Computed values

EuTa₂O₆ (space group Pnma) | r²SCAN | volume per atom: 13.0 Å^3/atom [experiment: volume = 13.12 Å³/atom (diffraction)]
Ba₃Lu₄O₉ (space group R3) | r²SCAN | shear modulus: 58 GPa | Young's modulus: 149 GPa
CaCu5-type YCo₅, transition: Curie | PBE force theorem, Monte Carlo | Curie temperature from the magnetic force theorem: 1031 K [experiment: Curie temperature = 987 K]
Bi₂HgTe₄ (space group P6₃mc) | r²SCAN+rVV10 | E_form: -0.19 eV/atom
KNiVO₄ (space group Pna2₁) | r²SCAN | volume per atom: 15.0 Å^3/atom
NaPb₂NbO₅ (space group P4mm) | vdW-DF-cx | total magnetic moment per atom: 0.00 μB per atom
HfTa2Rh4Al (space group P4/mmm) | PBE | volume per atom: 15.7 Å^3/atom
LiYb₂Cl₅ (space group C2/c) | HSE06 | computed min. direct gap: 3.79 eV
VAs2 (space group C2/m) | r²SCAN | computed band gap: 0.00 eV
LiBaAs (space group P-6m2) | HSEsol | total magnetic moment per atom: 0.00 μB per atom
Fe₆O₅Cl₈ (space group C2/m) | r²SCAN+U | total magnetic moment per atom: 0.00 μB per atom
LuOCl (space group P4/nmm) | an optimally tuned hybrid with spin-orbit coupling | computed band gap: 7.88 eV
Na3Cd2Cl7 (space group R-3m) | HSE06+D3 | total magnetic moment per atom: 0.00 μB per atom
Fe7Co5Ga4 (space group P-43m) | PBE | density ρ: 8.53 g/cm^3 | decomposition energy (negative if stable): 26 meV per atom | E_coh per atom: 4.54 eV/atom | DOS at E_F: 0.88 per eV per atom
BaCO₃·H₂O (space group P2₁/m) | r²SCAN+rVV10 | E_form: -1.92 eV/atom
SmPdSb₂ (space group P4/nmm) | r²SCAN | density ρ: 8.54 g/cm^3 | decomposition energy (negative if stable): 40 meV per atom | DOS at E_F: 0.60 per eV per atom
BPS₄ (space group I4̄) | r²SCANh | total magnetic moment per atom: 0.00 μB per atom
Li₂GeO₃ (space group C2/m) | r²SCAN0 | volume per atom: 8.2 Å^3/atom [experiment: Li2GeO3 (Cmc21): volume = 10.66 Å³/atom (diffraction)]
RuOCl₂F (space group Immm) | r²SCAN+rVV10 | density ρ: 3.41 g/cm^3 | decomposition energy (negative if stable): 34 meV per atom | E_coh per atom: 3.71 eV/atom
BiTe₂S (space group Cmcm) | optB86b-vdW | density ρ: 7.34 g/cm^3 | decomposition energy (negative if stable): 127 meV per atom | DOS at E_F: 0.32 per eV per atom
Ta₂W₂Ni (space group I4/mmm) | PBE | total magnetic moment per atom: 0.05 μB per atom
Bi₂NBr₂F (space group P4̄m2) | r²SCAN+rVV10 | density ρ: 7.92 g/cm^3 | E_coh per atom: 3.10 eV/atom
beta-AgGaO₂ | r²SCAN | density ρ: 6.39 g/cm^3 | decomposition energy (negative if stable): 89 meV per atom | E_coh per atom: 4.18 eV/atom
Na2TiTeO6 (space group R-3) | r²SCAN | E_form: -2.13 eV/atom